DFT results

| Compound | Symmetry | System | Functional | Remark | Result | observed |
|---|---|---|---|---|---|---|
| Ga2AlP3 | P3m1 | - | GW (G₀W₀@LDA) | - | calculated E_gap 2.24 eV | - |
| ZnTe | P63mc | under an applied pressure of 2 GPa | bond-order (force field) | - | mean atomic volume 26.6 Å^3/atom | ZnTe (F-43m) at ambient pressure: volume 28.08 Å³/atom (diffraction) |
| Ga3PAsSb | Imm2 | - | WC | - | calculated E_gap 0.36 eV | - |
| SiGe | Imm2 | - | DFT-PBE | without LO-TO splitting | highest-frequency Γ mode without LO–TO splitting 471 cm-1 | Si0.5Ge0.5 (diamond-type random alloy, Fd-3m): highest zone-centre phonon 490 cm⁻¹ (film, 300 K, Raman scattering) |
| SnZnO2 | - | two-dimensional crystal | DFT-PBEsol | doubtful | EA 5.59 eV | - |
| In4GaAlN6 | Cm | - | HSE06@PBE | - | calculated Eg (direct) 1.621 eV | - |
| Na2AuClBr2 | P3m1 | - | PET-MAD-S 1.6 (machine-learned potential) | without LO-TO splitting | highest-frequency Γ mode without LO–TO splitting 209 cm-1 | - |
| TaWMo2C4 | P-6m2 | - | PET-OMat-S (machine-learned potential) | - | mean atomic volume 12.4 Å^3/atom | - |
| cubic PbTiO3 | - | relaxed from Pmmm | DFT-HSE06 | doubtful: it includes the strain energy of another functional's geometry | energy difference ΔE with respect to the P4mm phase 33.79 meV per atom | - |
| maricite NaMnPO4 | Pnma | biaxially strained by -1% in the (100) plane | DFT-r2SCAN | not the ground state | maximum first-shell bond length around phosphorus 1.556 angstrom; εzz (z normal to the (100) plane) 1.065 % | - |
| Zr3GeO8 | Amm2 | - | DFT-PBEsol | - | mean atomic volume 10.9 Å^3/atom | Zr3GeO8 (I-42m): volume 10.91 Å³/atom (diffraction) |
| Ca2Si3C | R32 | +2.4% uniaxial deformation along [1-100] | DFT-PBEsol | - | N(E) within ~0.4 eV of EF 0.312 states/eV per atom | - |
| Nb2VRe | P2/m | -1% uniaxial deformation along [010] | DFT-PBEsol | - | maximum first-shell bond length around rhenium 2.769 angstrom; mean lateral strain ε_lat 0.371 % | - |
| LiTl2Bi3Se6 | C2/m | - | RPBE | doubtful: it includes the strain energy of another functional's geometry | formation energy -0.48 eV per atom | - |
| PbZnSTe | P4/mmm | under an applied pressure of 1 GPa | LDA+SOC | - | N(E) within ~0.2 eV of EF 0.366 states/eV per atom; ⟨vF⟩ 5.288 10⁵ m/s | - |
| ZrTaMoSi6 | P2 | - | PET-OMAD-S (machine-learned potential) | - | mean atomic volume 14.5 Å^3/atom | - |
| Al2PAs | R3m | - | PET-OMat-S+D3(BJ) (machine-learned potential) | - | C44 37.54 GPa | - |
| GeSe | - | sheet, +1.6% uniaxial strain in its plane, at right angles to a shortest lattice vector | LAK | doubtful | EA 3.68 eV | - |
| MgZnO2 | Pmn21 | -2.4% uniaxial strain along [001] | DFT-HSE06 | - | calculated Eg (direct) 3.400 eV | MgZnO2 (alloy, P63mc): band gap 4.5 eV (film) |
| CoZnTe2 | P-3m1 | +1.5% uniaxial strain along [11-20], other dimensions held | RPBE | - | N(E) within ~0.2 eV of EF 0.756 states/eV per atom; ⟨vF⟩ 3.927 10⁵ m/s; elastic strain energy 1.856 meV per atom; uniaxial stress σ (positive in tension) 1.881 GPa | - |
| PtNi2Al3 | Fmm2 | -1.2% uniaxial deformation along [100] | DFT-PBEsol | - | N(E) within ~0.2 eV of EF 0.400 states/eV per atom; elastic strain energy 1.413 meV per atom; uniaxial stress σ (positive in tension) -2.705 GPa | - |
| B2 NiAl | Pm-3m | - | EAM (force field) | - | bulk elastic modulus 162 GPa | bulk modulus 166 GPa |
| GaS | - | two-dimensional crystal, -0.5% in-plane uniaxial strain perpendicular to the shortest lattice vector | PW91 | - | calculated E_gap 2.34 eV | - |
| In2Ga2AlN5 | R3m | - | DFT-PBEsol | - | calculated Eg (direct) 0.473 eV | - |
| Al3PAs2 | P3m1 | -3% uniaxial strain along [11-20], other dimensions held | GFN1-xTB (tight binding) | - | elastic strain energy 7.634 meV per atom; uniaxial stress σ (positive in tension) -3.915 GPa | - |
| InGaTe2H2 | Pmm2 | - | PET-MAD-S 1.6 (machine-learned potential) | - | lowest optical phonon frequency at Γ (imaginary shown as negative) -120.5 cm-1 | - |
| K4SnP2 | R-3m | - | revTPSS | - | mean atomic volume 37.3 Å^3/atom | - |
| CaMnSn | P4/nmm | - | DFT-PBEsol | not the ground state | lattice parameter a 4.450 angstrom; unit-cell parameter c 7.207 angstrom; ρ_calc 4.974 g/cm^3; mean NN distance 2.881 angstrom | a = 4.484, c = 7.499 Å (diffraction) |
| GeSnS2Se2 | - | two-dimensional crystal, uniaxially strained by -1.2% along a shortest lattice vector | DFT-r2SCAN | - | electron band mass 0.38 m0 | - |
| SnSi4 | Cm | biaxially strained by +0.5% in the (010) plane | GFN1-xTB (tight binding) | - | elastic strain energy 0.580 meV per atom; mean in-plane normal stress in the tension-positive convention 0.778 GPa | - |
| α-Ga4GeO8 | C2/m | biaxially strained by +1% in the (010) plane | DFT-PBEsol | - | maximum first-shell bond length around gallium 2.110 angstrom; εzz (z normal to the (010) plane) -0.635 % | - |
| CSi9 | R3m | - | DFT-PBE | - | ρ_calc 2.382 g/cm^3; mean NN distance 2.227 angstrom; lattice parameter a 3.729 angstrom; unit-cell parameter c 45.97 angstrom; avg. NN distance at the C site (4 neighbors) 2.148 angstrom | - |